First-principles data

Ca₂TlN (Cmcm) by phonons alone in r2SCAN, at 300 K => r2SCAN electron mean free path at 300 K 3.3 nm
h-ZrRuP (P$\bar{6}$2m) by r2SCAN, for the best-conducting or the mean polarisation => lowest plasmon energy (best-conducting or mean polarization) 20.88 eV
BaRh2C (P4/mmm) by r²SCAN => formation energy from the elements -0.16 eV/atom
PtI$_{2}$Br$_{2}$ (Cmmm) by rev-vdW-DF2 => net magnetic moment μ 0.00 μB per atom
Lu$_{6}$MoSb$_{2}$ (P$\bar{6}$2m) by r2SCAN+rVV10 => theoretical VBM–CBM gap 0.00 eV
YTe$_{3}$ (Cmcm) by r2SCAN+rVV10 => formation energy from the elements -1.08 eV/atom
Na$_{2}$PtP (Cmcm) by r2SCAN+rVV10, from the optical spectrum => plasma frequency ω$_{p}$ of the free electrons 2.84 eV
Li2MgBi (Fm-3m) by r²SCAN => density 4.93 g cm⁻³, E$_{hull}$ (compound itself excluded from the hull) 165 meV atom⁻¹, crystal binding energy relative to isolated atoms 2.14 eV/atom, density of states at the Fermi energy 0.32 per eV per atom
Lu2(CN2)3 (R-3c) by r²SCAN (remark: without LO-TO splitting) => maximum zone-center phonon frequency (no LO-TO splitting) 2274 cm⁻¹ [experiment: highest zone-centre phonon 2080 cm⁻¹ (infrared)]
Pd$_{3}$Bi (Pmma) by r²SCAN => volume per atom 17.3 A^3/atom
CaBe$_{2}$Al$_{2}$ (I4/mmm) by a learned potential, on a structure that the potential relaxed and DFT didn't => MLIP-relaxed volume (no DFT relaxation) 16.99 A^3/atom, MLFF formation energy E$_{form}$ of the MLFF-optimised structure without DFT re-optimisation 0.035 eV/atom, ML-potential decomposition energy (negative if stable, structure relaxed by the potential and not by DFT) 234 meV atom⁻¹
LiPdTl2 (P4/mmm) by r²SCAN => density 10.96 g cm⁻³, crystal binding energy relative to isolated atoms 2.69 eV/atom, density of states at the Fermi energy 0.323 per eV per atom
NaCu$_{4}$P$_{2}$ (R$\bar{3}$m) by r²SCAN => formation energy from the elements -0.24 eV/atom
LuRh3 (Pm-3m) by r²SCAN => net magnetic moment μ 0.00 μB per atom
Lu$_{2}$Ni$_{3}$B$_{6}$ (Cmmm) by PET-OMat, Reuss's bound at 300 K, on a structure that the potential relaxed and DFT didn't => Reuss bulk modulus at 300 K from a machine-learning interatomic potential 188.4 GPa
Zn2P2S6 (C2/m) by r²SCAN => minimum direct band gap in r2SCAN (starting point of the model) 2.79 eV
NaMg$_{2}$As$_{2}$H (P3m1), start: r²SCAN by G0W0@r2SCAN => minimum direct gap from r²SCAN-based G₀W₀ 2.21 eV, ΔE$_{g}$ (direct minus fundamental, G0W0 from r²SCAN) 0.00 eV
HfZr$_{2}$ (P6/mmm) by GGA-PBEsol => density 9.15 g cm⁻³, density of states at the Fermi energy 0.72 per eV per atom
BiTeI (Pnma) by r2SCAN, of the electrons alone, at long wavelengths => n$_{max}$ − n$_{min}$ 0.610, refractive index 3.210
Ca(SCN)Cl (Pnma) by r2SCAN+rVV10 => formation energy from the elements -1.20 eV/atom
Na$_{2}$Zr(OH)$_{6}$ (P$\bar{3}$) by r2SCAN, of the electrons alone, at long wavelengths => n$_{max}$ − n$_{min}$ 0.068, refractive index 1.628
Li5SbSe (P4/mmm) by r2SCAN, averaged at 300 K => mean hole effective mass m$_{h}$* 0.35 m_0
LiRh (P-6m2) by r²SCAN => density 6.93 g cm⁻³, density of states at the Fermi energy 0.38 per eV per atom
LiSnBr$_{3}$ (P6$_{3}$) by r2SCAN+rVV10 => lowest zone-center optical phonon frequency 28 cm⁻¹, highest zone-centre vibrational frequency including the LO shift 300 cm⁻¹, mean polar phonon frequency 52 cm⁻¹
scheelite-type LuAsO$_{4}$ by r²SCAN => electron density-of-states effective mass 0.43 m_0, lightest principal electron mass 0.43 m_0, electron effective mass in the heaviest direction 0.48 m_0, splitting between the lowest and next conduction bands at the conduction band minimum 2.13 eV, valence-band DOS effective mass 8.50 m_0, minimum eigenvalue of the hole effective-mass tensor 2.53 m_0
vacancy-ordered double perovskite Cs$_{2}$TiBr$_{6}$ by r2SCAN+rVV10 => net magnetic moment μ 0.00 μB per atom
Ag$_{2}$ZnF$_{4}$ (I4/mmm) by r²SCAN => density 6.19 g cm⁻³, E$_{hull}$ (compound itself excluded from the hull) 44 meV atom⁻¹, crystal binding energy relative to isolated atoms 3.27 eV/atom
Au3In (Pmmn) by r²SCAN => formation energy from the elements -0.14 eV/atom
La2ZnO4 (I4/mmm) by r²SCAN => formation energy from the elements -3.03 eV/atom
RbAc$_{2}$CuTeSe$_{3}$ (Cmcm) by r2SCAN, of the electrons alone, at long wavelengths => refractive index 2.399, n$_{max}$ − n$_{min}$ 0.169
Cu$_{2}$ZnSiTe$_{4}$ (Pmm2), temperature: 600 by a constant relaxation time in r2SCAN => S (undoped, T = 600 K) -2 uV/K
Y$_{3}$BN$_{3}$F$_{3}$ (P6$_{3}$/m), temperature: 300 by Boltzmann equation in PET-MAD, on a structure that the potential relaxed and DFT didn't => isotropic average of the lattice thermal conductivity κ$_{l}$ at 300 K from MLP-based BTE calculations 5.41 W/(m·K), largest principal value of the lattice thermal conductivity tensor at 300 K (machine learning interatomic potential, phonon BTE) 8.10 W/(m·K), phonon thermal conductivity κ$_{ph}$ in the direction where it is lowest, from the Boltzmann equation with an ML potential at 300 K 4.07 W/(m·K), MLIP-based Boltzmann-transport lattice thermal conductivity anisotropy (highest/lowest direction) at 300 K 1.99, average isotopically pure lattice thermal conductivity at 300 K (BTE, machine-learning potential) 5.47 W/(m·K), MLIP-BTE average phonon linewidth normalized by frequency at 300 K 1.4 %